First-principles data

Calculations on LiBC in P63/mmc with an optimally tuned hybrid yield a theoretical bandgap of 1.57 eV.
With r2SCAN+rVV10, we obtain for Al2MgSiO6 in No. 146 a theoretical bandgap of 6.90 eV.
Calculations on LiSi8As3 in No. 11 with DFT-r2SCAN yield a theoretical bandgap of 0.99 eV.
In experiments on SnO (P4/nmm), the band gap is 0.7 eV. With DFT-HSE06, we obtain for SnO in Pca21 a theoretical bandgap of 2.39 eV.
With DFT-HSE06, we obtain for Ga16Cd16O15N16Te in No. 1 a theoretical bandgap of 1.28 eV.
Calculations on calcium hafnate (CaHfO3) in No. 161 with DFT-HSE06 yield a theoretical bandgap of 6.40 eV.
With DFT-r2SCAN, we obtain for Hf7AsO16 in P1 a theoretical bandgap of 2.53 eV.
With G0W0 with spin-orbit coupling, we obtain for Pb12HgZr11O36 in P1 a theoretical bandgap of 1.85 eV.
Calculations on La15Ge9O in P63mc with DFT-r2SCAN yield a theoretical bandgap of 0.00 eV.
Calculations on TcSn16Ge8Si7 in P-4 with DFT-HSE06 yield a theoretical bandgap of 0.50 eV.
With DFT-r2SCAN, we obtain for Pt3NiTa2 in No. 47 a theoretical bandgap of 0.00 eV.
With HSE06+D3, we obtain for Mg5SeS4 in No. 139 a theoretical bandgap of 3.63 eV.